Computed values

Q: What does DFT-r2SCAN give for Co3PdCu4 [P4/mmm]?
A: The volume is 11.7 Å³/atom.

Q: What does DFT-r2SCAN give for Au2HfO5 [P21/c]?
A: The volume is 12.8 Å³/atom.

Task: estimate the r2SCAN+rVV10 result for GaMoTe2 [Pnnm].
Answer: volume 26.1 Å³/atom

Q: What does r2SCAN+rVV10 give for Hg5GaP2O [P-1]?
A: The volume is 23.3 Å³/atom.

Task: estimate the DFT-r2SCAN result for ScPt [Cmcm].
Answer: volume 18.6 Å³/atom
Experimentally, ScPt (Pm-3m) has a volume of 17.48 Å³/atom (diffraction).

Q: What does DFT-r2SCAN give for Ba3Cu2O5 [P4/mmm]?
A: The volume is 16.4 Å³/atom.

Task: estimate the DFT-r2SCAN result for Ba3SrCu2Se4 [P1].
Answer: volume 30.4 Å³/atom

Q: What does DFT-r2SCAN give for In2RuO6 [P212121]?
A: The volume is 12.2 Å³/atom.

Task: estimate the DFT-r2SCAN result for TaFe3 [R-3m].
Answer: volume 13.0 Å³/atom

Q: What does DFT-r2SCAN give for ScIn2N3 [P3m1]?
A: The volume is 14.1 Å³/atom.

Q: What does r2SCAN+U give for CoPdZrO6 [P42nm]?
A: The volume is 10.7 Å³/atom.

Q: What does DFT-r2SCAN give for MgGa2GeO6 [C2/c]?
A: The volume is 10.4 Å³/atom.

Q: What does DFT-r2SCAN give for AlRhZrO5 [Pca21]?
A: The volume is 11.3 Å³/atom.

Task: estimate the r2SCAN+rVV10 result for Co5SiP2 [P-4m2].
Answer: volume 10.9 Å³/atom

Task: estimate the DFT-r2SCAN result for Ag2HfTiO5 [P1].
Answer: volume 13.5 Å³/atom

Task: estimate the r2SCAN+rVV10 result for VBi3 [Cmce].
Answer: volume 26.6 Å³/atom

Q: What does DFT-r2SCAN give for Y3O5 [P63/mcm]?
A: The volume is 12.2 Å³/atom.

Task: estimate the DFT-r2SCAN result for Mg3TaO5 [P1].
Answer: volume 10.3 Å³/atom

Q: What does r2SCAN+rVV10 give for TiVO4(NO3) [Imm2]?
A: The volume is 13.1 Å³/atom.

Task: estimate the r2SCAN+rVV10 result for Ta3Al3Bi4 [P6/mmm].
Answer: volume 25.3 Å³/atom

Task: estimate the DFT-r2SCAN result for Ti2NbMo [Fm-3m].
Answer: volume 16.4 Å³/atom

Task: estimate the DFT-r2SCAN result for VCo3Pd2 [Pmmm].
Answer: volume 12.9 Å³/atom

Task: estimate the DFT-r2SCAN result for perovskite BaZrS3 [Pnma].
Answer: volume 24.8 Å³/atom

Task: estimate the r2SCAN+U result for NiSc3O6 [Ibca].
Answer: volume 11.3 Å³/atom